N [P63/mmc], at 1 GPa | r2SCAN+D3(BJ) | mean electron effective mass 1.40 electron masses
Li2MnSiSe4 [I-42m], +1.5% biaxial strain in the (001) plane | MS2 | mean electron effective mass 1.76 electron masses
alpha-Ga2O3 [R-3c], +2.4% biaxial strain in the (10-10) plane, other dimensions held | HSE06 | mean electron effective mass 0.24 electron masses [experiment: Ga2O3 (alpha (corundum, rhombohedral), R-3c): electron mass 0.297 m_e (film, in the basal plane, infrared ellipsometry)]
36H-SiC, +1.5% uniaxial strain along [0001] | r²SCAN | mean electron effective mass 0.52 electron masses [experiment: unstrained SiC (alpha, wurtzite, P63mc): electron mass 0.6 m_e (300 K)]
C4H4Cl2 [P-1], at 1.5 GPa | TASK | mean electron effective mass 1.17 electron masses
C18H8N4O2 [C2/m], at 2 GPa | HSE06+D3(BJ) (remark: doubtful) | mean electron effective mass 1.24 electron masses
orthorhombic AgCNS | PBEsol | mean electron effective mass 0.64 electron masses
PbB2O3F2 [P31m] | LDA | mean electron effective mass 0.98 electron masses
C10HgMn2O10 [P-1], at 3 GPa | rVV10 | mean electron effective mass 2.26 electron masses
CS2 [Pa-3] | HSE06+D3 | mean electron effective mass 2.84 electron masses
Ne [Im-3m], +3% biaxial strain in the (001) plane, other dimensions held | TASK | mean electron effective mass 0.78 electron masses [experiment: unstrained Ne (solid, Fm-3m): electron mass 0.5 m_e (from Wannier series of methyl iodide impurity, impurity absorption spectra)]
C5FeS5 [C2/c] | HSE12 | mean electron effective mass 2.85 electron masses
Hg2Pb2SeTe3 [P-4m2] | HSE06 (remark: doubtful: two programs disagree under PBEsol) | mean electron effective mass 0.91 electron masses
Sn4Mg4TeSSe6 [Cm] | PBEsol | mean electron effective mass 0.25 electron masses
SnMgP2O8 [C2/m], +1% biaxial strain in the (010) plane | PBEsol | mean electron effective mass 0.55 electron masses
RhPbRbF6 [F-43m] | PBEsol | mean electron effective mass 0.75 electron masses
AlBN2 [P-4m2], -3% biaxial strain in the (110) plane | PBEsol | mean electron effective mass 0.41 electron masses
La2SSe2 [C2/m] | AM05 | mean electron effective mass 0.57 electron masses
ordered Mo0.5W0.5O3 [P4mm], -2.4% uniaxial strain along [110] | PBEsol (remark: doubtful) | mean electron effective mass 0.33 electron masses
MgGeP2 [I-42d] | r²SCAN (remark: doubtful) | mean electron effective mass 0.36 electron masses
Li6PO5I [F-43m], +2% biaxial strain in the (001) plane | HSE06 | mean electron effective mass 0.51 electron masses
MgGeO3 [P21/m], +3% uniaxial strain along [010] | r²SCAN | mean electron effective mass 0.39 electron masses
MgSr2BaAs2O [I4mm] | r²SCAN | mean electron effective mass 0.18 electron masses
LiAg2Cl3 [Cmcm] | r²SCAN | mean electron effective mass 0.35 electron masses